DFT results

formula	symmetry	theory	result	lab value
Li3FeN2	Pmna	DFT (r2SCAN)	volume 9.1 Å³/atom	-
CuMgGe$_{3}$N$_{5}$	Cc	DFT (r2SCAN)	formation energy -0.30 eV/atom	-
Au$_{4}$MoTe$_{4}$ (gold molybdenum telluride)	P2$_{1}$/m	r2SCAN+rVV10	net magnetic moment 0.00 μB/atom	-
TiSi (titanium silicide)	I4$_{1}$/amd	DFT (r2SCAN)	density 4.26 g/cm³; energy above competing phases 14 meV/atom; cohesive energy 5.46 eV/atom; states at Fermi level 0.37 per eV per atom	TiSi (Pnma): density = 4.21 g/cm³ (X-ray)
GeVO(PO4)	P-1	r2SCAN+U	bulk modulus 42 GPa	-
YCuS$_{2}$ (yttrium copper sulfide)	Pnma	DFT (r2SCAN)	formation energy -1.60 eV/atom	-
rutile MnF2	P42/mnm	r2SCAN+U	volume 13.2 Å³/atom	volume = 13.10 Å³/atom (diffraction)
Bi$_{2}$ZrO$_{5}$ (bismuth zirconium oxide)	C2	r2SCAN+rVV10	formation energy -2.23 eV/atom	-